Computed values

Task: estimate the r2SCAN result for zinc-blende mercuric telluride ((001) biaxial strain, ε = -2.4%).
Answer: strain energy 4.917 meV atom⁻¹ and mean in-plane normal stress in the tension-positive convention -0.951 GPa

Task: estimate the MS0 result for the niobium molybdenum silicide NbMoSi$_{4}$ (C2/m) (at 6 GPa).
Answer: N(E) within ~0.2 eV of E$_{F}$ 0.263 states/eV per atom

Q: What does r2SCAN give for IrRhCuGa intermetallic (F$\bar{4}$3m)?
A: The ΔE$_{f}$ is -0.29 eV per atom.

Task: estimate the LDA result for TiPdZn$_{2}$ intermetallic (F$\bar{4}$3m).
Answer: volume 13.8 Å^3/atom

Task: estimate the r2SCAN result for the tantalum niobium indium carbide TaNbInC (P$\bar{3}$m1).
Answer: ΔE$_{f}$ -0.52 eV per atom

Task: estimate the PBEsol result for Sc3Zn2Al (P-3m1).
Answer: incompressibility 83 GPa

Q: What does HSE06+D3 give for Cl$_{2}$IIn (C2/m) (remark: without LO-TO splitting)?
A: The top zone-centre optical mode is 365 cm^-1.

Q: What does TASK give for the scandium indium nitride ScInN$_{2}$ (R3m)?
A: The hole effective mass (harmonic mean over directions) is 0.937 m0.

Q: What does r2SCAN give for the magnesium thallium bismuth chloride MgTlBiCl$_{6}$ (P312) ((11$\bar{2}$0) biaxial strain, ε = -1.2%)?
A: The lowest optical phonon frequency at Γ (imaginary shown as negative) is 22.77 cm^-1, the direction-averaged optical dielectric constant is 3.305 and the directionally averaged long-wavelength refractive index is 1.818.

Q: What does BEEF-vdW give for Hg$_{4}$Se$_{3}$Te (R3m)?
A: The volume is 33.5 Å^3/atom.

Q: What does r²SCAN+D3(BJ) give for the lithium ruthenium fluoride LiRuF$_{6}$ (P312)?
A: The volume is 11.6 Å^3/atom.

Task: estimate the r2SCAN result for Ni$_{3}$In$_{2}$Sn intermetallic (P6/mmm) (remark: without LO-TO splitting).
Answer: top zone-centre optical mode 250 cm^-1

Q: What does r²SCAN+D3(BJ) give for SO$_{3}$ (sulfuric anhydride) (P2$_{1}$/c) ((010) biaxial strain, ε = +1%)?
A: The lattice constant a is 6.156 Å, the b lattice parameter is 4.041 Å, the unit-cell edge length c is 9.044 Å, the D$_{calc}$ is 2.515 g/cm3, the mean distance to the closest neighbouring atom is 1.463 Å and the min. O–1NN distance is 1.408 Å.
When SO3 (P21/c) is measured, a = 6.2, b = 4.06, c = 9.31 Å (X-ray diffraction, on the paper's own axes). When unstrained SO3 (asbestos-like form, P21/c) is measured, the density is 2.42 g/cm³.

Q: What does HSE06 give for NbRuSi (P-6m2) (+2% biaxial strain in the (10-10) plane)?
A: The lowest optical phonon frequency at Γ (imaginary shown as negative) is 126.2 cm^-1.

Task: estimate the HSE06+D3(BJ) result for the tin zirconium selenide Sn$_{2}$ZrSe$_{6}$ (R$\bar{3}$).
Answer: ΔE$_{f}$ -0.73 eV per atom

Task: estimate the HSEsol result for AlCdN$_{3}$Si (P2$_{1}$) ((100) biaxial strain, ε = +1.5%).
Answer: lowest optical phonon frequency at Γ (imaginary shown as negative) 114.8 cm^-1

Q: What does PBEsol give for Mg$_{2}$CdPd$_{3}$Zn$_{2}$ intermetallic (Immm) (remark: without LO-TO splitting)?
A: The top zone-centre optical mode is 273 cm^-1.

Q: What does PET-OMAD-S (machine-learned potential) give for antifluorite dipotassium sulfide (remark: without LO-TO splitting)?
A: The top zone-centre optical mode is 163 cm^-1.

Task: estimate the PBEsol result for NbRh2Pd (P4/mmm).
Answer: elastic stiffness constant C$_{13}$ 202.3 GPa, elastic stiffness constant C$_{33}$ 391.7 GPa, elastic stiffness constant C$_{44}$ 165.7 GPa, isotropically averaged Drude plasma energy 4.794 eV, bare in-plane plasma frequency ω$_{p}$,ab 4.899 eV and Drude ħω_p (c-axis component) 4.577 eV

Q: What does PBEsol+DMFT give for Hf2Mn3Ir (R-3m) (-3% biaxial strain in the (11-20) plane) (remark: not the ground state)?
A: The largest long-lived d-shell local moment in the paramagnetic state is 1.735 μB, the maximum short-time (τ = 0) d-shell moment is 2.594 μB and the QP mass enhancement is 3.275.

Q: What does PET-OMAD-S+D3(BJ) (machine-learned potential) give for Br$_{3}$Cl$_{5}$Sr$_{4}$ (Pm)?
A: The transverse elastic wave velocity in the polycrystal is 1.742 km/s and the Debye temperature from elastic wave velocities is 188.0 K.

Q: What does r²SCAN+SOC give for the sodium silver aluminum fluoride NaAgAlF$_{6}$ (C2)?
A: The ΔE$_{f}$ is -2.76 eV per atom.

Task: estimate the PET-MAD-S 1.6 (machine-learned potential) result for wurtzite cadmium(II) selenide (P6$_{3}$mc) (ε_[11$\bar{2}$0] = +1.5%, uniaxial) (remark: doubtful).
Answer: lattice thermal conductivity at 300 K, averaged over x, y and z 7.420 W/(m K), lattice thermal conductivity perpendicular to the c axis at 300 K 7.118 W/(m K), lattice contribution to the c-axis thermal conductivity at 300 K 8.023 W/(m K) and direction-averaged lattice contribution to the thermal conductivity at 300 K with every element isotopically pure 7.581 W/(m K)
In the lab, unstrained CdSe (hexagonal, point group 6mm, P63mc) shows a thermal conductivity of 6.2 W/(m K) (single crystal, in the basal plane, 293 K) and a thermal conductivity of 6.9 W/(m K) (single crystal, along c, 293 K). In the lab, unstrained CdSe (wurtzite, P63mc) shows a thermal conductivity of 0.09 W/(cm K) (300 K).

Q: What does MS2 give for the iridium palladium oxide IrPdO$_{4}$ (Cmmm) (remark: doubtful: it includes the strain energy of another functional's geometry)?
A: The ΔE$_{f}$ is -0.72 eV per atom.